{"compound": "TaMoO4", "space_group": "Pm", "method": "GGA-PBE", "DOS within ~0.2 eV of E_F [states/eV per atom]": 0.310}
{"compound": "GaHf₂(101) slab", "space_group": "I4/mcm", "system": "film thickness 6.2 Å", "method": "PET-OMat-S (machine-learned potential)", "surface energy per unit area [J m-2]": 1.78}
{"compound": "1T-VTe₂", "space_group": "P3̄m1", "system": "2D sheet, 2 monolayers", "method": "GGA-PBE", "net magnetization [μB per atom]": 0.22}
{"compound": "ordered Si₁.₅Ge₀.₅C", "space_group": "P3m1", "system": "antimony at the germanium position, on 1 of 4 sublattice sites", "method": "PBE+D3(BJ)", "DOS within ~0.4 eV of E_F [states/eV per atom]": 0.177}
{"compound": "AuPd", "space_group": "R3̄m", "system": "neutral palladium-on-gold antisite, supercell size: 32 atoms", "method": "GGA-PBE", "remark": "doubtful", "DOS within ~0.4 eV of E_F [states/eV per atom]": 0.684}
{"compound": "AlScGa₆In₄N₁₂", "space_group": "Cm", "method": "MACE-MPA-0 (machine-learned potential)", "bulk modulus B [GPa]": 127}
{"compound": "ordered Zr₀.₅Ti₀.₅Cl₄", "space_group": "P2", "method": "PET-MAD-S 1.6+D3(BJ) (machine-learned potential)", "ΔE_f [eV atom⁻¹]": -2.02}
{"compound": "FeSi-type RuGe(001) slab", "system": "film thickness 9.7 Å", "method": "revPBE", "remark": "doubtful: it includes the strain energy of another functional's geometry", "surface energy per unit area [J m-2]": 1.47}
{"compound": "BaSr4O5", "space_group": "Immm", "system": "(010) surface, 5.2 Å film", "method": "GGA-PBEsol", "electron affinity (EA) [eV]": 1.22}
{"compound": "InTe", "space_group": "I4/mcm", "method": "GGA-PBEsol", "V/N [Å3/atom]": 30.6, "experiment": "InTe (Fm-3m): volume 29.22 Å³/atom (diffraction)"}
{"compound": "AlInSc₂O₆", "space_group": "R3", "system": "neutral missing indium atom, 40-atom supercell, referenced to the pure elements", "method": "DFT-LDA", "remark": "doubtful: it includes the strain energy of another functional's geometry", "E_form [eV]": 8.42}
{"compound": "AlGa₂As₃(100) slab", "space_group": "Imm2", "system": "film thickness 6.0 Å", "method": "PET-OMAD-S (machine-learned potential)", "surface energy per unit area [J m-2]": 0.72}
{"compound": "GeSb₂Te₄", "system": "2D sheet", "method": "PBE0@PBE", "remark": "doubtful", "IP [eV]": 5.70}
{"compound": "AlGaIn₄Sb₆", "space_group": "Pm", "system": "neutral antimony-on-indium antisite (site 4 of 4), 24-atom supercell, referenced to the pure elements", "method": "PW91", "remark": "doubtful: it includes the strain energy of another functional's geometry", "E_form [eV]": 1.39}
{"compound": "Hg2SiO4", "space_group": "Fddd", "system": "sheet, 2 layers", "method": "PBE+D3(BJ)", "electron affinity (EA) [eV]": 4.00}
{"compound": "ordered Al₀.₂₅Ga₀.₇₅Sb", "space_group": "P4̄3m", "method": "GGA-PBE", "V/N [Å3/atom]": 30.1}
{"compound": "Zn2SSe", "space_group": "R3m", "system": "(11-20) surface, 7.8 Å film", "method": "PBE+D3(BJ)", "IP [eV]": 5.84}
{"compound": "TiZrHfS₆", "space_group": "R3", "system": "2D sheet, 1-layer-thick film", "method": "GLLB-SC", "calculated VBM–CBM gap [eV]": 1.69}
{"compound": "ordered Cd₀.₅Hg₀.₅Te", "space_group": "P3m1", "system": "neutral cadmium-on-tellurium antisite (next to 1 Cd and 3 Hg), supercell size: 36 atoms", "method": "GGA-PBE", "remark": "doubtful", "cell spin magnetic moment [μ_B]": 0.132, "maximum local spin moment [μ_B]": 0.017}
{"compound": "PtSeTe", "space_group": "P3m1", "system": "Al substituting for Pt, 1 in 9", "method": "PET-OMat-S (machine-learned potential)", "remark": "doubtful: it includes the strain energy of another functional's geometry", "substitutional energy [eV]": 0.03}
{"compound": "SnCuO2", "space_group": "P4mm", "system": "sheet, 1 layer", "method": "optB86b-vdW+U", "remark": "doubtful", "DOS within ~0.2 eV of E_F [states/eV per atom]": 0.320}
{"compound": "PtCrTe₂", "space_group": "P3̄m1", "method": "PET-OMat-S (machine-learned potential)", "lowest ω_opt(Γ) (< 0 if imaginary) [cm-1]": 45.68}
{"compound": "ordered Sn₀.₅Ge₀.₅O₂", "space_group": "Cmmm", "method": "GGA-PBE", "VRH shear modulus G [GPa]": 98.82, "Young's modulus (Voigt–Reuss–Hill average) [GPa]": 252.3}
{"compound": "PtIrSi₂", "space_group": "Pmn2₁", "method": "GGA-PBEsol", "V/N [Å3/atom]": 14.4}
{"compound": "CaSnTa2O7", "space_group": "Imma", "method": "DFT-LDA", "remark": "doubtful: it includes the strain energy of another functional's geometry", "ΔE_f [eV atom⁻¹]": -2.97}
{"compound": "AlGaIn₃Sb₅", "space_group": "R3m", "method": "r²SCAN", "V/N [Å3/atom]": 32.8}
{"compound": "A15 Nb₃Ge", "system": "aluminum at the germanium position, on 1 of 8 sublattice sites", "method": "GGA-PBE", "substitutional energy [eV]": 0.39}
{"compound": "Cs(0001) slab", "space_group": "P6₃/mmc", "system": "film thickness 4.4 Å", "method": "r²SCAN+D3(BJ)", "DOS within ~0.2 eV of E_F [states/eV per atom]": 1.025}
{"compound": "β-tin Si(001) slab", "system": "film thickness 5.3 Å", "method": "GGA-PBEsol", "DOS within ~0.4 eV of E_F [states/eV per atom]": 0.369}
{"compound": "Zn₂CdPdSc₂", "space_group": "Amm2", "method": "PET-OMAD-S (machine-learned potential)", "VRH shear modulus G [GPa]": 42.40, "Young's modulus (Voigt–Reuss–Hill average) [GPa]": 111.3, "highest phonon frequency at q = 0 for the cell used in the calculation [cm-1]": 277.9}
{"compound": "pyrite PdSe₂", "system": "neutral selenium self-interstitial, supercell size: 24 atoms", "method": "vdW-DF-cx", "DOS within ~0.4 eV of E_F [states/eV per atom]": 0.493}
{"compound": "Hg₂PBr(112̄0) slab", "space_group": "R3m", "system": "film thickness 6.4 Å", "method": "GGA-PBEsol", "IP [eV]": 5.67}